DFT results

Crystal	Space group	Method	Remark	Calculated band gap [eV]	experimental value
InVO4 (indium vanadate)	C2/m	DD-RSH-CAM with spin-orbit coupling	-	3.71	-
BaZrN2	I-42d	HSE06	-	3.14	BaZrN2 (P4/nmm): band gap 1.97 eV (polycrystal, optical absorption edge)
graphitic zinc oxide	-	r2SCAN	-	1.46	ZnO (phase not stated): band gap 3.35 eV (bulk literature value)
Fe3O4F	Cmcm	HSE06	-	3.30	-
MgSc2S4 (magnesium scandium sulfide)	C2/m	HSE06	-	2.73	MgSc2S4 (Fd-3m): band gap 3.0 eV (powder, 300 K, optical)
Cd3SeS2	Cmc21	r²SCAN+rVV10	-	1.43	-
Ag2PtZrO5	Cmcm	r2SCAN	-	0.00	-
NiScSbO5	Cc	r²SCAN+U	-	3.33	-
Cs3Fe3Os4O16	P-43m	r²SCAN+U	-	0.97	-
SrCoMoN3	P-1	r2SCAN	-	0.46	-
Ca2Sn	P4/nmm	r2SCAN	without spin-orbit coupling	0.12	Ca2Sn (Pnma): band gap 0.9 eV (298 K)
V2SF4	P4/nmm	r2SCAN	-	0.60	-